Computed values

Crystal, Symmetry, Case, Functional, Result, expt.
hexagonal ScBi (scandium bismuthide), #194, -, DFT (PBEsol), phonon-limited resistivity at 300 K 21 μΩ cm, -
tetragonal Pd4Zn3I, #139, -, r2SCAN+rVV10, energy of formation -0.5 eV/atom, -
monoclinic BiCl (bismuth monochloride), #12, -, r2SCAN+rVV10, "hole mass in the heaviest direction 1.55 mₑ; holes' distance to the next band at their edge 0.12 eV; electrons' least distance to the next band, among the states near their edge 0.04 eV; holes' least distance to the next band, among the states near their edge 0.05 eV; mean mass of the heavier carrier 0.41 mₑ; contrast between the electrons' and the holes' directions 14.0", -
ZnFe7O8, P2/c, -, r2SCAN+U, largest atomic moment 3.44 μB; magnetisation 0.29 T; lead of parallel spins over the best other order -22 meV per magnetic atom, -
fluorite-type scandium dihydride, #225, -, DFT (r2SCAN), "highest vibration at Γ, without the longitudinal shift 1234 cm⁻¹; lowest optical vibration 1001 cm⁻¹; frequency of H in step with its own copies 1114 cm⁻¹", -
GaAlCl4, I41/a, -, the Bethe-Salpeter equation (on r2SCAN's bands), binding energy of the lowest singlet exciton by the Bethe-Salpeter equation 0.933 eV; height of the first bright exciton above the lowest singlet 33 meV; separation of the lowest singlet from the first that isn't dark 33 meV; total oscillator strength of the first bright exciton 4.95 per nm³; best-polarised oscillator strength of the first bright exciton 14.8 per nm³; height of the lowest singlet exciton above the lowest triplet 1272.7 meV, -
cubic In2SiF6, #225, -, the Bethe-Salpeter equation (on r2SCAN's bands), binding energy of the lowest singlet exciton by the Bethe-Salpeter equation 0.729 eV; height of the first bright exciton above the lowest singlet 0.000 meV; total oscillator strength of the first bright exciton 12.48 per nm³; best-polarised oscillator strength of the first bright exciton 12.5 per nm³; height of the lowest singlet exciton above the lowest triplet 1219.7 meV, -
Sb8Te3, R-3m, -, r2SCAN+rVV10, density 6.48 g/cm³; energy above competing phases 4 meV/atom; cohesive energy 2.77 eV/atom; states at Fermi level 0.06 per eV per atom, -
HfZrS, P-6m2, -, DFT (PBEsol), density 8.66 g/cm³; states at Fermi level 0.38 per eV per atom, -
monoclinic TiVO2(OH)4, #5, -, r2SCAN+rVV10, largest atomic moment 0.70 μB; magnetisation 0.00 T; lead of parallel spins over the best other order -1 meV per magnetic atom, -
rhombohedral NaRhTe2, #166, -, r2SCAN+rVV10, density 6.34 g/cm³; energy above competing phases 42 meV/atom; cohesive energy 3.64 eV/atom, -
triclinic LiMo3Te3I, #2, spin-restricted, r2SCAN+D4, energy of formation -0.5 eV/atom, -
tetragonal Zn2In2N3F, #115, start: r²SCAN, G0W0 from r2SCAN, least direct gap by G0W0 from r2SCAN 1.31 eV; excess of the least direct gap over the band gap by G0W0 from r2SCAN 0.00 eV, -
monoclinic As2SO6, #5, -, r2SCAN+D4, volume 14 Å³/atom, As2SO6 (P21212): volume 14.12 Å³/atom (diffraction)
hexagonal CaHfPt2As2, #194, -, DFT (r2SCAN), energy of formation -1.1 eV/atom, -
orthorhombic RbBa3Ge4, #25, -, DFT (r2SCAN), net moment 0.0 μB/atom, -
cubic CaMg3Hg4, #229, -, DFT (r2SCAN), energy of formation -0.3 eV/atom, -
tetragonal YInAl2, #123, -, DFT (r2SCAN), calculated band gap 0.0 eV, -
NaGaS2, I-42d, -, DFT (r2SCAN), "largest coupling of a longitudinal thickness vibration 5.5 %; largest longitudinal piezoelectric stress coefficient 0.51 C/m²; largest transverse coefficient e31,f of a clamped film 1.23 C/m²; largest harvesting figure e31,f²/ε 17.0 GPa; hydrostatic piezoelectric coefficient 0.0 pC/N; largest coupling of a shear thickness vibration 28.7 %", -
cubic cesium silver bismuth chloride, -, -, "a calculation of effective masses (r2SCAN on HSE06+D3's structure, without spin-orbit coupling)", "hole mass in the lightest direction 0.46 mₑ; hole mass in the heaviest direction 0.46 mₑ; holes' distance to the next band at their edge 0.80 eV; electrons' least distance to the next band, among the states near their edge 1.79 eV; holes' least distance to the next band, among the states near their edge 0.70 eV", -
rhombohedral SrZrN2, #166, -, "r2SCAN, of the electrons alone, at long wavelengths", birefringence 0.206; refractive index 3.018, -
rhombohedral Y2ThC2Br2, #166, -, HSE06+D3, energy of formation -1.2 eV/atom, -
hexagonal Pd3CdTl2, #191, spin-restricted, DFT (r2SCAN), volume 21 Å³/atom, -
orthorhombic KAuSe, #51, -, r2SCAN+rVV10, volume 31 Å³/atom, KAuSe (Cmcm): volume 29.27 Å³/atom (diffraction)